First-principles data

zinc-blende SeZn, (110)-oriented surface, 14.2 Å thick film
functional: PBEsol+D3(BJ)
electron affinity: 4.18 eV
expt.: electron affinity 4.12 eV ((110) face, photoemission ionisation energy minus band gap)

MgGeN2 (P3m1), (11-20) surface, 8.1 Å film
functional: HSE06@PBE
electron affinity: 3.98 eV

In₂NP (P3m1), (112̄0)-oriented surface, 3.8 Å thick film
functional: PBE+D3(BJ)
electron affinity: 3.75 eV

low cristobalite (O₂Si), (100)-oriented surface, 7.5 Å thick film
functional: HSE06
electron affinity: 1.94 eV
expt.: O2Si (amorphous): electron affinity 0.9 eV (298 K)

Al₅As₃P₂ (I4̄m2), (100)-oriented surface, 4.0 Å thick film
functional: LDA
electron affinity: 3.98 eV

AlIn₃N₄ (P3m1), (112̄0)-oriented surface, 3.4 Å thick film
functional: PBE
electron affinity: 4.24 eV

Al₂O₅Si (Cmcm), (001)-oriented surface, 4.5 Å thick film
functional: PBE
electron affinity: 2.40 eV

wurtzite SiGe (P63mc), (10-10) surface, 10.3 Å film, hydrogen-capped
functional: PBEsol
electron affinity: 3.64 eV

F₆Rb₂Sn (P3̄m1), (101̄0)-oriented surface, 21.4 Å thick film
functional: HSE06@PBE
electron affinity: 1.75 eV

CuPt-ordered AsGa₂P (R3m), (112̄0)-oriented surface, 4.0 Å thick film
functional: HSE06@PBE
electron affinity: 4.06 eV

wurtzite CdO, (112̄0)-oriented surface, 3.6 Å thick film
functional: PBEsol
electron affinity: 4.81 eV

CoO₄Sb (Imma), (110)-oriented surface, 4.2 Å thick film
functional: vdW-DF
electron affinity: 5.53 eV